Computed values

With MACE-MPA-0 (machine-learned potential), we obtain for triclinic Li2Sr2BrCl5 [P1] a formation energy of -2.25 eV/atom.
With PET-OMAD-S (machine-learned potential), we obtain for orthorhombic Sn3S2Se [Cmcm] a formation energy of -0.45 eV/atom.
With DFT-LDA, we obtain for tetragonal Zn4SeTe3 [P4/mmm] a formation energy of -0.20 eV/atom.
Experiment gives AgTlTe (Pnma) a formation enthalpy of -62.8 kJ/mol (298 K, EMF). With PET-OMat-S (machine-learned potential), we obtain for orthorhombic AgTlTe [Cmcm] (remark: doubtful: it relaxed to a cell whose proportions differ from the given one's by over 8%) a formation energy of -0.22 eV/atom.
Calculations on rhombohedral CoPtH6 [R-3] with rSCAN (remark: doubtful: it includes the strain energy of another functional's geometry) yield a formation energy of 0.12 eV/atom.
Calculations on In4As3P [Cm] with HSE06 hybrid DFT yield a formation energy of -0.35 eV/atom.
Calculations on K3Tl2InI6 [Cm] with BEEF-vdW yield a formation energy of -1.24 eV/atom.
With HSE06 hybrid DFT, we obtain for tetragonal zinc indium selenide [P-42m] a formation energy of -0.73 eV/atom.
Calculations on tetragonal K2FeGeTe4 [I-42m] with DFT-LDA yield a formation energy of -0.39 eV/atom.
With mBEEF, we obtain for cubic Zr3Ge [Pm-3m] a formation energy of -0.41 eV/atom.
Calculations on chalcopyrite InGaP2 [I-42d] with r2SCAN meta-GGA yield a formation energy of -0.44 eV/atom.
With HSE06 hybrid DFT, we obtain for cubic Sc7In [Fm-3m] a formation energy of -0.12 eV/atom.